Simulation summary

At the GFN1-xTB (tight binding) level, Co3NiSi8 [Cmmm] shows a mean atomic volume of 13.9 Å^3/atom.
At the HSE06 level, Hf2YKO6 [No. 38] shows a calculated band gap of 5.68 eV.
At the GGA-PBEsol level, Cd2SeS [No. 115] shows a calculated band gap of 0.68 eV.
At the GGA-PBEsol level, ZnCd2Se3 [No. 156] (biaxial ε∥ = +1.5%, (11-20) plane) shows a calculated minimum direct band gap of 0.425 eV. As measured, unstrained ZnCd2Se3 (alloy, P63mc) has a band gap of 1.99 eV (295 K, photoluminescence).
According to PBE0, Li2SbNbO6 [No. 148] has a calculated band gap of 5.20 eV.
According to optB88-vdW, NbTa2Hf2C5 [No. 166] (biaxial ε∥ = +2%, (0001) plane) has a calculated band gap of 0.00 eV.
According to MACE-MPA-0 (machine-learned potential), AuInO [No. 123] (remark: without LO-TO splitting) has a highest-frequency Γ mode without LO–TO splitting of 277 cm^-1.
According to TPSS, Zr2HfLi [No. 25] (P = 6 GPa) has a density of states N(E) averaged over approximately EF ± 0.2 eV of 1.101 states/eV per atom.
According to PET-MAD-S 1.6 (machine-learned potential), ZrCo2SrO6 [No. 123] (P = 12 GPa) has a mean atomic volume of 9.6 Å^3/atom.
According to HSE06@PBE, a 2D sheet of InBiSeTe2 (remark: doubtful) has an ionisation energy of 5.91 eV.
At the PET-OMat-S (machine-learned potential) level, MoFeAs2 [No. 31] (biaxial ε∥ = -3%, (100) plane) shows a mean atomic volume of 15.1 Å^3/atom.
According to r2SCAN+rVV10, BaPbSn2O6 [P4/mmm] (-0.8% uniaxial strain along [110]) has a mean atomic volume of 13.6 Å^3/atom.
According to GGA-PBE, orthorhombic PdGe (under uniaxial strain of -2.25% in the [001] direction) (remark: doubtful: the k-mesh, or the interpolation on it, may be too coarse) has a density of states N(E) averaged over approximately EF ± 0.2 eV of 0.245 states/eV per atom.
According to GGA-PBEsol, CrCo2Al [Fm-3m] (+0.5% biaxial strain in the (111) plane) has a cell parameter a of 5.650 Å, a ρ of 7.249 g cm⁻³, a mean NN distance of 2.433 Å, a shortest bond length from Co to its first coordination sphere of 2.432 Å, a largest Co–ligand distance in the first coordination shell of 2.451 Å and a strain perpendicular to the (111) plane of -0.270 %. Measurements on unstrained CrCo2Al (Fm-3m) find a = 5.727 Å.
At the HSE06 level, SiBr3 [No. 12] (shear strain of +1.12% between the [100] and [010] directions) shows a calculated band gap of 5.11 eV.
According to PET-OMAD-S (machine-learned potential), Ti3ZrSi3Ge [No. 6] has a lowest optical-branch frequency at the BZ center (negative for an imaginary mode) of 137.8 cm^-1.
At the LDA level, GeHf2C2Sn [No. 156] shows a mean atomic volume of 17.7 Å^3/atom.
According to r2SCAN+rVV10, MoSnSe4 [No. 156] has a density of states N(E) averaged over approximately EF ± 0.2 eV of 0.243 states/eV per atom.
At the r²SCAN level, NbScBa2O6 [No. 123] (remark: doubtful) shows an electron effective mass of 0.47 m0.
According to GGA-PBE, GaIn3O6 [No. 146] (under uniaxial strain of +1.2% in the [0001] direction) has a cell parameter a of 5.426 Å, a cell length c of 14.58 Å, a ρ of 6.837 g cm⁻³, a mean NN distance of 2.077 Å, a shortest bond length from O to its first coordination sphere of 1.996 Å and a largest O–ligand distance in the first coordination shell of 2.312 Å.
At the GGA-PBEsol level, MgCdSeTe [P3m1] shows a bulk modulus K of 43 GPa.
At the HSE06 level, FeSi [No. 225] (remark: not the ground state) shows a maximum spin magnetic moment on a single atom of 2.961 μ_B.
At the HSE06@PBE level, zinc-blende GaN [No. 216] (biaxial ε∥ = +3%, (001) plane) shows a calculated band gap of 2.64 eV. Experiment gives unstrained GaN (cubic, F-43m) a band gap of 3.3 eV.
At the LDA level, SnSi5C6 [No. 5] (biaxial ε∥ = +0.8%, (100) plane) shows a calculated band gap of 1.38 eV.
At the GGA-PBEsol level, B2 GaCo [No. 221] shows a density of states N(E) averaged over approximately EF ± 0.2 eV of 0.645 states/eV per atom, a Fermi-surface average of vF of 2.503 10⁵ m/s and a maximum spin magnetic moment on a single atom of 0.001 μ_B.
According to GGA-PBEsol, NaCuO [I4/mmm] (+2% biaxial strain in the (001) plane) has a calculated minimum direct band gap of 1.360 eV.
According to PBE+D3, ZnCdTe2 [No. 115] has a ΔHf of -0.40 eV per atom.
According to r²SCAN, a 2D sheet of ZrSrTe6 (under an in-plane biaxial strain of +3.6%) (remark: doubtful) has a work function φ of 4.75 eV.
According to MACE-MPA-0 (machine-learned potential), CrTiC2 [No. 166] has a lowest optical-branch frequency at the BZ center (negative for an imaginary mode) of 151.2 cm^-1.
At the GGA-PBEsol level, Cd2Zr [No. 194] (at the lattice parameters of TiCd2) (remark: doubtful) shows a density of states N(E) averaged over approximately EF ± 0.4 eV of 1.036 states/eV per atom.
At the GGA-PBEsol level, NiCoFe2 [No. 10] shows a density of states N(E) averaged over approximately EF ± 0.2 eV of 1.016 states/eV per atom, a Fermi-surface average of vF of 2.613 10⁵ m/s, a spin polarization around the Fermi energy of -36.24 % and a maximum spin magnetic moment on a single atom of 2.395 μ_B.
According to PW91, a 2D sheet of AlOCl has a calculated band gap of 5.94 eV.